With DFT (LDA), we obtain for KNaCaSn (F-43m) a calculated direct band gap of 0.811 eV.
Calculations on orthorhombic RbCsAuBi (Ama2) with DFT (LDA) yield a calculated direct band gap of 0.987 eV.
Calculations on Nowotny–Juza lithium zinc phosphide (at 6 GPa) with ωB97X yield a calculated direct band gap of 7.675 eV.
With DFT-HSE06, we obtain for orthorhombic Al4PAsSb2 (Pmm2) a calculated direct band gap of 1.605 eV.
Calculations on LuHfSbO6 (P312) (on the lattice of LaHfSbO6) with DFT-PBEsol yield a calculated direct band gap of 2.875 eV.
Calculations on orthorhombic ordered Ga0.5Al0.5N (Pmmn) (at 4 GPa) with DFT-HSE06 yield a calculated direct band gap of 3.965 eV.
Calculations on rhombohedral ordered Sc0.5Al0.5N (R-3m) (at 16 GPa) with DFT (LDA) yield a calculated direct band gap of 2.374 eV.
With r²SCAN+D3(BJ), we obtain for cubic Be4SO7 (F-43m) a calculated direct band gap of 1.432 eV.
With DFT-HSE06, we obtain for tetragonal CdIn2SiN4 (I-42m) (at 15 GPa) a calculated direct band gap of 2.396 eV.
Calculations on Li3NbS3Te (R3m) (+2% biaxial strain in the (0001) plane) with GLLB-SC yield a calculated direct band gap of 3.866 eV.
With M08-HX, we obtain for GaAlSb2 (P3m1) (+1% uniaxial strain along [0001]) a calculated direct band gap of 3.210 eV.
Calculations on orthorhombic hafnium oxide (Pmn21) with evGW0@PBEsol (remark: doubtful: the k-points may have missed a band edge, or a crossing of bands) yield a calculated direct band gap of 6.146 eV. In experiments on HfO2 (monoclinic, P21/c), the smallest direct gap is 5.61 eV (powder, 300 K, diffuse reflectance).
With DFT-PBEsol, we obtain for InAl2B2N5 (Imm2) a calculated direct band gap of 2.215 eV.
Calculations on tetragonal RbLiCdTe2 (I-4m2) (cell parameters taken from RbLiMgTe2) with SCAN yield a calculated direct band gap of 1.797 eV.
Calculations on orthorhombic La2OSe2 (Ibam) with DFT (LDA) yield a calculated direct band gap of 0.737 eV.
Calculations on rhombohedral Hg2Zn4S5Se (R3m) with DFT-r2SCAN yield a calculated direct band gap of 0.931 eV.
Calculations on hexagonal sodium peroxide (P63/mmc) with DFT-HSE06 yield a calculated direct band gap of 3.899 eV.
Calculations on monoclinic LaScTa2O8 (C2) (cell parameters taken from LaLuTa2O8) with DFT-HSE06 yield a calculated direct band gap of 5.414 eV.
Calculations on orthorhombic BaAl2Se2Te2 (Cccm) (under uniaxial strain of -1% in the [100] direction) with DFT-PBEsol yield a calculated direct band gap of 2.511 eV.
With DFT-HSE06, we obtain for rhombohedral Ba3Sb2O8 (R-3m) (+2.4% (0001) biaxial strain, out-of-plane dimension fixed) a calculated direct band gap of 4.623 eV, an energy relative to the unstrained structure of 7.959 meV/atom and an average in-plane stress (tensile positive) of 2.848 GPa.
With DFT-PBEsol, we obtain for tetragonal KAgSO4 (I-4) a calculated direct band gap of 3.124 eV.
With DFT-HSE06, we obtain for CsAg2RhF6 (R-3) (+1.6% uniaxial strain along [11-20], other dimensions held) a calculated direct band gap of 4.026 eV.
With HSE06+D3, we obtain for trigonal AlSCl (P3m1) a calculated direct band gap of 5.178 eV.
With MGGAC, we obtain for monoclinic Pb3CdTe4 (C2/m) a calculated direct band gap of 1.659 eV.